DFT results

When Zn3SeTe2 [#9] is calculated with PBEsol, the CBM effective mass is 0.08 m0.

When NaAg2BiCl6 [R3] is calculated with PET-OMat-S (machine-learned potential), the bulk modulus B is 25 GPa.

We ran PBEsol on InB3As4 [#160] (at p = 10 GPa) and found that its min. optical phonon freq. at Γ (imag. as negative) is 28.59 cm⁻¹.

We ran PBEsol on NaAuS2 [Pmmm] and found that its min. optical phonon freq. at Γ (imag. as negative) is 46.79 cm⁻¹.

We ran LAK on In4AsSb3 [P3m1] and found that its DOS within ~0.2 eV of EF is 0.024 states/eV per atom.

When cubic ScN ((110) plane strained biaxially by -1.5%) is calculated with OFR2, the DOS within ~0.2 eV of EF is 0.017 states/eV per atom, the energy difference ΔE with respect to the unstrained lattice is 8.484 meV/atom and the average in-plane normal stress (+ tensile, − compressive) is -7.806 GPa.

When ZrBa2GeO6 [#225] is calculated with PBEsol (remark: doubtful: two programs disagree under PBEsol), the min. optical phonon freq. at Γ (imag. as negative) is 128.4 cm⁻¹.

When the cadmium zinc selenide CdZn5Se6 [#160] is calculated with PET-OMat-S+D3(BJ) (machine-learned potential), the volume is 24 Å³/atom.

When the titanium vanadium carbide TiVC [#65] is calculated with HSE06, the computed band gap is 0.0 eV.

When IrRu3 intermetallic [#194] is calculated with MS-PBEl, the computed band gap is 0.0 eV.

We ran TPSSh on LaFClI [#160] (+1.5% equibiaxial strain in (0001), other strain components zero) and found that its computed lowest direct band-gap energy E_dir is 4.114 eV.

We ran PBEsol on the radium tin oxide RaSnO3 [#221] (remark: doubtful: two programs disagree under PBEsol) and found that its mean clamped-ion dielectric constant is 5.622 and its directionally averaged long-wavelength refractive index is 2.371.

When the gadolinium bismuth oxide Gd2BiO2 [#139] ((001) plane strained biaxially by -1%) is calculated with PBEsol (remark: without LO-TO splitting), the highest-frequency Γ mode without LO–TO splitting is 518 cm⁻¹.

We ran rVV10 on Si2Se [#11] and found that its length of lattice vector a is 3.946 Å, its b-axis length is 3.667 Å, its c lattice constant is 9.862 Å, its calculated density is 3.210 g/cc, its nearest-neighbor distance averaged over all atoms is 2.351 Å and its Si–neighbour distance averaged over the 4 closest atoms is 2.363 Å.

When ZrNbRe2 intermetallic [#123] is calculated with optB88-vdW, the DOS within ~0.2 eV of EF is 0.618 states/eV per atom and the mean carrier speed at the Fermi energy is 5.299 10⁵ m/s.

When ordered Sr0.5Ca0.5Cd [#225] is calculated with HSE06, the bulk modulus B is 27 GPa.

When La2S2HF [P-6m2] is calculated with r2SCAN, the calculated density is 5.284 g/cc, the nearest-neighbor distance averaged over all atoms is 2.603 Å, the length of lattice vector a is 4.127 Å, the c lattice constant is 7.711 Å and the S–neighbour distance averaged over the 12 closest atoms is 3.065 Å.

When ordered In0.5Ga0.5Se [#160] is calculated with r²SCAN+D4 (remark: doubtful: it includes the strain energy of another functional's geometry), the E_form is -0.7 eV atom⁻¹.

When FePb intermetallic [#191] is calculated with HSE06, the magnetization M is 1.5 μB per atom.

We ran r²SCAN+D3(BJ) on BiSeBr [P63mc] (+2.25% biaxial strain in the (0001) plane, other dimensions held) (remark: without LO-TO splitting) and found that its highest-frequency Γ mode without LO–TO splitting is 181 cm⁻¹. In experiments on BiSeBr (Pnma), the highest zone-centre phonon is 180 cm⁻¹ (film, Raman).

We ran r2SCAN on the ruthenium palladium silicide RuPdSi [#216] and found that its dimensionless electron–phonon coupling λel-ph is 0.321 and its mean free path le of conduction electrons at 300 K is 9.641 nm.

When ordered Hf0.5Zr0.5O2 [#7] ((001) plane strained biaxially by -1%) is calculated with DSH+SOC, the computed lowest direct band-gap energy E_dir is 6.933 eV.

We ran HSE06+D3 on IBr3 [#2] (at p = 2 GPa) and found that its computed lowest direct band-gap energy E_dir is 1.955 eV.

We ran r²SCAN+SOC on the zirconium tantalum tungsten silicide ZrTaW2Si2 [#42] and found that its DOS within ~0.2 eV of EF is 0.702 states/eV per atom.